[LDA] AgCu5Sn2 (Pm), +1.5% uniaxial strain along [100]: density of electronic states g(E) within roughly 0.2 eV on either side of the Fermi level = 0.263 states/eV per atom, strain energy Es = 0.487 meV/atom, uniaxial stress σ (positive in tension) = 0.882 GPa
[PBEsol] Sn4As3 (R-3m), +3.6% uniaxial strain along [1-100] (remark: doubtful): density of electronic states g(E) within roughly 0.2 eV on either side of the Fermi level = 0.373 states/eV per atom
[PBEsol] WTiO4 (Cmmm), +2% uniaxial strain along [010]: density of electronic states g(E) within roughly 0.2 eV on either side of the Fermi level = 0.580 states/eV per atom, strain energy Es = 5.230 meV/atom, uniaxial stress σ (positive in tension) = 8.158 GPa
[PBEsol] Sn7Si3 (Imm2): density of electronic states g(E) within roughly 0.2 eV on either side of the Fermi level = 0.506 states/eV per atom
[PBE] Cu2CdSnO4 (P-3m1), +1% biaxial strain in the (10-10) plane: density of electronic states g(E) within roughly 0.2 eV on either side of the Fermi level = 0.407 states/eV per atom, spin polarisation near the Fermi level = -55.48 %, maximum site-projected spin moment = 0.223 μB
[PBEsol] MnCoPdNi (Pmmm), -3% biaxial strain in the (100) plane: density of electronic states g(E) within roughly 0.2 eV on either side of the Fermi level = 1.309 states/eV per atom, mean carrier speed at the Fermi energy = 2.341 10⁵ m/s, spin polarisation near the Fermi level = -0.08 %, maximum site-projected spin moment = 2.970 μB, strain energy Es = 17.23 meV/atom, average in-plane stress (tensile positive) = -8.050 GPa
[LAK] Ta (tantalum) (Im-3m): density of electronic states g(E) within roughly 0.2 eV on either side of the Fermi level = 1.246 states/eV per atom, mean carrier speed at the Fermi energy = 5.860 10⁵ m/s
[r2SCAN] NiSi2 (Fm-3m), -1% uniaxial strain along [110]: density of electronic states g(E) within roughly 0.2 eV on either side of the Fermi level = 0.271 states/eV per atom, mean carrier speed at the Fermi energy = 6.687 10⁵ m/s
[RPBE] RhCo4Ag (P-6), +1.5% biaxial strain in the (10-10) plane: density of electronic states g(E) within roughly 0.2 eV on either side of the Fermi level = 0.914 states/eV per atom, spin polarisation near the Fermi level = -68.90 %, maximum site-projected spin moment = 1.833 μB, average in-plane stress (tensile positive) = 3.779 GPa
[PBE] LaCrGe3 (P63/mmc), +3% uniaxial strain along [11-20], other dimensions held: density of electronic states g(E) within roughly 0.2 eV on either side of the Fermi level = 0.414 states/eV per atom, spin polarisation near the Fermi level = -29.65 %, maximum site-projected spin moment = 1.630 μB, strain energy Es = 9.432 meV/atom, uniaxial stress σ (positive in tension) = 5.246 GPa [experiment: unstrained LaCrGe3 (hexagonal perovskite, P63/mmc): ordered moment = 1.4 μB (for Cr, 5 K, neutron powder diffraction)]
[PBE+SOC] GeInSbS4 (I-4m2) (remark: doubtful): density of electronic states g(E) within roughly 0.2 eV on either side of the Fermi level = 0.090 states/eV per atom
[PBEsol] WSiC2 (Pmn21), +2.25% biaxial strain in the (010) plane, other dimensions held: density of electronic states g(E) within roughly 0.2 eV on either side of the Fermi level = 0.476 states/eV per atom, strain energy Es = 17.79 meV/atom, average in-plane stress (tensile positive) = 10.67 GPa
[AM05] TiCrSb2 (P-3m1) (remark: doubtful): density of electronic states g(E) within roughly 0.2 eV on either side of the Fermi level = 0.571 states/eV per atom, spin polarisation near the Fermi level = 2.18 %
[PBE+D3(BJ)] TaNbS2Te2 (P-6m2): density of electronic states g(E) within roughly 0.2 eV on either side of the Fermi level = 1.091 states/eV per atom
[PBE] VNbC2 (P-6m2): density of electronic states g(E) within roughly 0.2 eV on either side of the Fermi level = 0.529 states/eV per atom, mean carrier speed at the Fermi energy = 4.077 10⁵ m/s
[PW91] hexagonal molybdenum phosphide: density of electronic states g(E) within roughly 0.2 eV on either side of the Fermi level = 0.384 states/eV per atom, mean carrier speed at the Fermi energy = 6.275 10⁵ m/s